r2SCAN meta-GGA predicts that NH4HPI3 [No. 2] has a volume of 23 Å³ per atom. r2SCAN+U predicts that LiCoCr4O8 [F-43m] has a volume of 10 Å³ per atom. HSEsol predicts that NaBeP [No. 187] has a volume of 17 Å³ per atom. DFT (PBE) gives ordered UIrSn0.5Ge1.5 [No. 71] a volume of 20 Å³ per atom. r2SCAN meta-GGA gives MgCuZn [No. 194] a volume of 15 Å³ per atom. r2SCAN+U gives Tl3VBr5 [No. 193] a volume of 31 Å³ per atom. r2SCAN meta-GGA gives LiLu [No. 221] a volume of 24 Å³ per atom. Experiment gives ThV2O7 (Pna21) a volume of 14.23 Å³/atom (293 K, diffraction). r2SCAN+U predicts that ThV2O7 [P63/mmc] has a volume of 23 Å³ per atom. Measurements on NbN (Fm-3m) find a volume of 10.52 Å³/atom (diffraction). r2SCAN meta-GGA gives hexagonal ε-NbN a volume of 11 Å³ per atom. DFT (PBE) predicts that Ta5Al3C [No. 193] has a volume of 16 Å³ per atom. r2SCAN meta-GGA gives Ba2BeO3 [No. 36] a volume of 19 Å³ per atom. r2SCAN meta-GGA gives NaV2H6 [No. 123] a volume of 10 Å³ per atom. In the lab, ScPd2Ga (Fm-3m) shows a volume of 15.97 Å³/atom (diffraction). r2SCAN meta-GGA predicts that ScPd2Ga [Fm-3m] has a volume of 16 Å³ per atom. When InBF4 (Pnma) is measured, the volume is 16.09 Å³/atom (diffraction). r2SCAN meta-GGA gives InBF4 [F-43m] a volume of 17 Å³ per atom. r2SCAN+rVV10 predicts that Sn2SbSe2I3 [No. 12] has a volume of 34 Å³ per atom. HSE06 hybrid DFT predicts that KTaS3 [No. 9] has a volume of 29 Å³ per atom. r2SCAN meta-GGA gives Cr4ZnSb4Te [No. 156] a volume of 22 Å³ per atom. r2SCAN meta-GGA predicts that KCuTe2 [No. 66] has a volume of 29 Å³ per atom. r2SCAN meta-GGA gives Fe3Zn [No. 123] a volume of 12 Å³ per atom. r2SCAN meta-GGA gives Th3As4 [No. 220] a volume of 25 Å³ per atom. rev-vdW-DF2 gives AuBrF [No. 12] a volume of 22 Å³ per atom. r2SCAN meta-GGA gives LaIr2P2 [P4/nmm] a volume of 17 Å³ per atom. HSE06+D3 gives Hg3S2 [No. 12] a volume of 24 Å³ per atom. r2SCAN+U gives VClF2 [No. 46] a volume of 16 Å³ per atom.